Calculated properties

Calculations on SrCu2Se2 (I4/mmm) with LDA yield a shear modulus (VRH average) of 25.45 GPa, a VRH Young's modulus of 68.66 GPa, an elastic constant C11 of 139.9 GPa, an elastic constant C12 of 30.71 GPa and an elastic constant C13 of 53.20 GPa. Calculations on magnesium telluride (Cmc2_1) with PET-OMAD-S (machine-learned potential) yield a shear modulus (VRH average) of 11.45 GPa, a VRH Young's modulus of 31.09 GPa, a highest Γ-point phonon frequency of the simulation cell of 273.5 cm-1, a Hill-averaged Poisson ratio of 0.357, a longitudinal wave speed c_L in a polycrystal of 3.694 km/s and a transverse elastic wave velocity in the polycrystal of 1.740 km/s. With PET-OMat-S (machine-learned potential), we obtain for ZnIn2 (Fm-3m) a shear modulus (VRH average) of 6.10 GPa, a VRH Young's modulus of 17.34 GPa, an elastic constant C11 of 47.51 GPa, an elastic constant C12 of 31.04 GPa, an elastic constant C44 of 4.99 GPa and a Hill-averaged Poisson ratio of 0.421. With PET-OMat-S (machine-learned potential), we obtain for HfRuPdSi2 (I-4m2) a shear modulus (VRH average) of 83.64 GPa, a VRH Young's modulus of 217.3 GPa, an elastic constant C11 of 268.6 GPa, an elastic constant C12 of 155.0 GPa, an elastic constant C13 of 112.8 GPa and an elastic constant C33 of 327.2 GPa. With PBEsol, we obtain for titanium orthosilicate (F-43m) a shear modulus (VRH average) of 25.56 GPa, a VRH Young's modulus of 71.44 GPa, a Hill-averaged Poisson ratio of 0.397, a longitudinal wave speed c_L in a polycrystal of 8.934 km/s and a transverse elastic wave velocity in the polycrystal of 3.688 km/s. With GFN1-xTB (tight binding), we obtain for GaAl2P2As (I-4m2) a shear modulus (VRH average) of 34.76 GPa, a VRH Young's modulus of 89.16 GPa, an elastic constant C11 of 122.2 GPa, an elastic constant C12 of 30.03 GPa, an elastic constant C13 of 52.91 GPa and an elastic constant C33 of 98.95 GPa. With PET-OMAD-S (machine-learned potential), we obtain for MoWC (Pmn2_1) a shear modulus (VRH average) of 135.7 GPa, a VRH Young's modulus of 354.5 GPa, a Hill-averaged Poisson ratio of 0.306, a longitudinal wave speed c_L in a polycrystal of 6.066 km/s, a transverse elastic wave velocity in the polycrystal of 3.207 km/s and an elastic-constant Debye temperature T_D of 463.1 K. Calculations on zinc-blende gallium phosphide (F-43m) with PBEsol yield a shear modulus (VRH average) of 52.69 GPa, a VRH Young's modulus of 130.9 GPa, an elastic constant C11 of 134.0 GPa, an elastic constant C12 of 59.79 GPa and an elastic constant C44 of 66.65 GPa. Measurements on GaP (F-43m) find a shear modulus of 56.5 GPa, a Young's modulus of 140 GPa, a C11 of 140 GPa, a C12 of 62.5 GPa (cubic, single crystal) and a C44 of 70.33 GPa (single crystal, 300 K).